Calculated properties

| Formula | Space group | Case | Functional | Theoretical energy gap [eV] | measured |
|---|---|---|---|---|---|
| H8LuSrY | No. 25 | 2 + 2 superlattice | r²SCAN | 0.00 | - |
| AgCuO4Y2 | No. 187 | 1 + 1 superlattice | DD-r2SCANH | 3.94 | - |
| NaCuZrS3 | Cmcm | - | DD-PBE0 | 1.20 | band gap 1.4 eV (powder, diffuse reflectance) |
| AsGaSiTe | - | isolated sheet, two layers, parallel, Te over Te | HSE12 | 1.70 | - |
| monoclinic Cu2GeS3 | No. 9 | - | HSE06 | 1.20 | band gap 1.65 eV (powder, 295 K, quantum-efficiency edge) |
| AlCa4Zn2 | No. 166 | - | r2SCAN+SOC | 0.00 | - |
| Hg2MgSe4Te2Zn3 | No. 8 | - | HSE06 | 1.18 | - |
| rutile-type ZrO2 | P42/mnm | - | HSE06 | 5.26 | ZrO2 (phase not stated): band gap 5.8 eV (gate oxide) |
| Ti2SeS | P-6m2 | 3 + 3 superlattice | PBEsol | 0.00 | - |
| CaPb2Te3 | No. 71 | - | GLLB-SC | 2.06 | - |
| AgAu | Pm-3m | 1 + 1 superlattice | r²SCAN | 0.00 | - |
| Cd2Hg2Mg2S4SeTe | No. 8 | 1 + 1 superlattice | B1WC | 1.54 | - |
| Fe7Zr2 | No. 12 | - | r²SCAN | 0.00 | - |
| SeTeZr2 | No. 26 | - | HSE06 | 0.00 | - |
| TiAlB4 | P6/mmm | 2 + 2 superlattice | AM05 | 0.00 | - |
| L12 Pd3Sn | Pm-3m | - | PBEsol+DMFT | 0.00 | - |